First-principles data

According to r2SCAN+U, WO(PO4) (space group Pna21) has a total magnetic moment per atom of 0.1 μ_B/atom.
According to DFT-r2SCAN, zinc silicate-IV has a total magnetic moment per atom of 0.0 μ_B/atom.
At the revTPSS level, CuIr₃ (space group Pm3̄m) shows a total magnetic moment per atom of 0.0 μ_B/atom.
Experimentally, FeMnB2 (alloy, Pnma) has a saturation moment per atom of 0.6816 μB (magnetometry). At the DFT-r2SCAN level, FeMnB₂ (space group Pmc2₁) shows a total magnetic moment per atom of 1.1 μ_B/atom.
According to r2SCAN+D4, Cd₃Te₂O₆Cl₂ (space group C2/m) has a total magnetic moment per atom of 0.0 μ_B/atom.
According to DFT-r2SCAN, LiKP₂O₆ (space group C2/c) has a total magnetic moment per atom of 0.0 μ_B/atom.
According to DFT-r2SCAN, TlPt₃ (space group Pm3̄m) has a total magnetic moment per atom of 0.0 μ_B/atom.
According to DFT-r2SCAN, SrCaP2 (space group P-62m) has a total magnetic moment per atom of 0.0 μ_B/atom.